Computed values

When orthorhombic MnCoSi(100) surface (#62) (8.6 Å thick film) is calculated with DFT (PBE), the ⟨dNN⟩ is 2.313 Å, the slab thickness d between the centres of the outermost atoms is 7.867 Å and the shortest interatomic distance is 2.194 Å.
When Sb on the Ge site (Sb_Ge) (site 1 of 7) in monoclinic ordered Ge0.7Si0.3 (#8) (substitution level 1/21) is calculated with DFT-LDA, the calculated largest gap near EF is 0.457 eV and the calculated HOMO-LUMO energy gap ΔEHL is 0.000 eV.
We ran DFT (PBE) on a neutral Hf-on-Ta antisite defect (Hf_Ta) in trigonal HfTaCr4N6 (#156) (48 atoms per supercell, pure elements as reference) (remark: not the ground state; doubtful) and found that its formation enthalpy is -0.56 eV.
When trigonal Sb2S3 (#164) is calculated with PBE+D3(BJ), the volume is 24.2 A^3/atom. When Sb2S3 (Pnma) is measured, the volume is 24.22 Å³/atom (128 K, diffraction).
We ran DFT (PBEsol) on orthorhombic Al2Cl3F3 (#69) (remark: doubtful) and found that its directionally averaged hole effective mass (harmonic mean) is 0.898 m_0.
When monoclinic Ge3SSeTe(010) surface (#8) (8.0 Å thick film) is calculated with r2SCAN meta-GGA, the CBM depth below vacuum is 4.23 eV.
When monoclinic FeCoNi (#10) is calculated with DFT (PBE), the E_f is -0.01 eV per atom.
When triclinic YInGa2Al2N6 (#1) is calculated with MACE-MPA-0+D3(BJ) (machine-learned potential), the E_f is -1.00 eV per atom.
When a neutral vacancy on the Mo sublattice (V_Mo) (site 2 of 2) in monoclinic ordered W0.4Mo0.6 (#12) (25 atoms per supercell) is calculated with DFT (PBE), the DOS near EF (about ±0.4 eV) is 0.568 states/eV per atom.
We ran DFT (PBEsol) on a neutral H interstitial (H_i) in cubic Li2Ca (#227) (supercell size: 24 atoms, chemical potential limit: Li-rich) and found that its formation enthalpy is -0.62 eV.
We ran DFT (PBEsol) on tetragonal YNi2P2(100) surface (#139) (5.7 Å thick film) and found that its surface formation energy is 1.75 J m⁻².
When monoclinic SnPb2CdZnSe5 (#8) is calculated with DFT (PBE) (remark: doubtful: the cell and its end members may not have kept one structure), the ΔE_mix vs. Cm Pb3CdZnSe5 and Cm Sn3CdZnSe5 is 2.810 meV per atom.
When N on the O site (N_O) (site 3 of 4) in orthorhombic ordered W0.5Mo0.5O3 (#35) (N doping level: 4.17%) is calculated with DFT (PBE), the net spin magnetisation per cell is 1 μ_B and the max. atomic spin moment ms is 0.222 μ_B.
We ran GFN1-xTB (tight binding) on SnSi4Ge3C2 (Imm2) and found that its DOS near EF (about ±0.4 eV) is 0.238 states/eV per atom, its max. Γ phonon freq. (computed cell) is 643.9 cm⁻¹ and its ΔE_mix vs. Imm2 SnSi4Ge5 and Imm2 SnSi4C5 is 146.4 meV per atom.
We ran DFT (PBE) on a free-standing 2D crystal of trigonal PtS2 (#164) (2-layer-thick film) and found that its ionization potential is 5.34 eV.
When WTe2 (Pmn21) is calculated with r²SCAN+D3(BJ), the volume is 26.1 A^3/atom.